Computed values

Q: What does DFT-PBEsol give for rhombohedral Fe3Ti2P2 in R3m, No. 160?
A: The average volume per atom is 11.7 A^3/atom.

Q: What does DFT-PBEsol give for tetragonal ordered Y3ZnAl0.5In1.5 in I4mm, No. 107?
A: The average volume per atom is 23.8 A^3/atom.

Task: estimate the DFT (LDA) result for Ta3Pt in Pm-3n.
Answer: average volume per atom 16.5 A^3/atom

Task: estimate the DFT-HSE06 result for orthorhombic NiMnO2 in Cmmm, No. 65 (external pressure of 12 GPa).
Answer: average volume per atom 9.5 A^3/atom

Task: estimate the DFT-r2SCAN result for trigonal BaSi2 (uniaxially strained by -1.6% along [11-20]).
Answer: average volume per atom 25.4 A^3/atom
In the lab, unstrained BaSi2 (P-3m1) shows a volume of 25.20 Å³/atom (diffraction).

Task: estimate the rVV10 result for trigonal ordered MoS0.5Te1.5 in P-3m1, No. 164 (-1% biaxial strain parallel to (0001)).
Answer: average volume per atom 24.0 A^3/atom

Q: What does PET-OMAD-S (machine-learned potential) give for orthorhombic ordered Hg0.75Mg0.25S0.5Se0.5 in Cmm2, No. 35?
A: The average volume per atom is 26.3 A^3/atom.

Q: What does HISS give for tetragonal CdAgNaSiTe4 in I-4, No. 82?
A: The average volume per atom is 33.0 A^3/atom.

Q: What does BLYP give for HfZrRh6 in P4/mmm?
A: The average volume per atom is 16.2 A^3/atom.

Task: estimate the PET-MAD-S 1.6 (machine-learned potential) result for CsNa2Bi in R-3m.
Answer: average volume per atom 39.4 A^3/atom

Task: estimate the SCAN result for anatase-type ZrO2 (external pressure of 12 GPa).
Answer: average volume per atom 13.5 A^3/atom
As measured, ZrO2 (P21/c) at ambient pressure has a volume of 11.88 Å³/atom (diffraction).

Q: What does PET-OMat-S (machine-learned potential) give for ScPtNiGa in P-6m2?
A: The average volume per atom is 16.1 A^3/atom.